Calculated properties

## tetragonal InAl2NAs2 [I-4m2], +2% biaxial strain in the (001) plane, other dimensions held
GGA-PBE results
total energy per atom referenced to zero strain: 9.267 meV/atom
mean biaxial stress (tension positive): 3.597 GPa

## AlB2-type titanium diboride [P6/mmm], +2.4% uniaxial strain along [1-100]
GGA-PBEsol results
lattice constant a: 3.071 Å
lattice parameter c: 3.170 Å
density: 4.516 g/cm^3
mean nearest-neighbor separation: 1.955 Å
shortest bond length from Ti to its first coordination sphere: 2.361 Å
largest Ti–ligand distance in the first coordination shell: 2.388 Å
measured: unstrained TiB2 (AlB2 type (C32), P6/mmm): a = 3.026, c = 3.213 Å (X-ray diffraction); unstrained TiB2 (P6/mmm): density = 4.5 g/cm³ (pore-free)

## tetragonal ordered Mg0.5Hg0.5S [P-4m2], +1% biaxial strain in the (001) plane
HSE06 hybrid DFT results
calculated band gap: 2.09 eV

## tetragonal Ti2CuAl [P4/mmm]
r2SCAN meta-GGA results
density of states within about 0.2 eV of the Fermi energy: 0.844 states/eV per atom

## antifluorite sodium selenide [Fm-3m]
GGA-PBEsol results
volume: 26.0 Å^3/atom
measured: volume = 26.31 Å³/atom (diffraction)

## cubic ordered Hf0.75Ti0.25N [Pm-3m]
HSE06 hybrid DFT results
calculated band gap: 0.00 eV

## cubic aluminum antimonide, +3.6% shear strain between [001] and [110]
MACE-MPA-0 (machine-learned potential) results
total energy per atom referenced to zero strain: 3.914 meV/atom
shear stress τ: 1.161 GPa

## trigonal silicon carbide [P3m1], +0.75% biaxial strain in the (0001) plane
PBE+D3(BJ) results
total energy per atom referenced to zero strain: 2.071 meV/atom
mean biaxial stress (tension positive): 4.078 GPa

## B2 ruthenium monosilicide
GGA-PBEsol results
volume: 12.3 Å^3/atom

## LuAg2 [I4/mmm]
GGA-PBEsol results
density of states within about 0.2 eV of the Fermi energy: 0.362 states/eV per atom
Fermi velocity averaged over the Fermi surface: 6.411 10⁵ m/s
polycrystalline shear modulus in the Voigt-Reuss-Hill approximation: 38.13 GPa
modulus of elasticity (Hill average): 101.0 GPa
elastic constant C11: 115.8 GPa
elastic constant C12: 91.05 GPa

## C15 SrRh2
GGA-PBEsol results
density of states within about 0.2 eV of the Fermi energy: 1.130 states/eV per atom
free-carrier plasma energy averaged over all directions: 4.199 eV
(ρλ)_avg over directions: 9.546 10⁻¹⁶ Ω m²

## tetragonal Zn2HgSeTe2 [I-4m2], on the lattice of Cd2HgSeTe2
GGA-PBEsol results
calculated band gap: 0.00 eV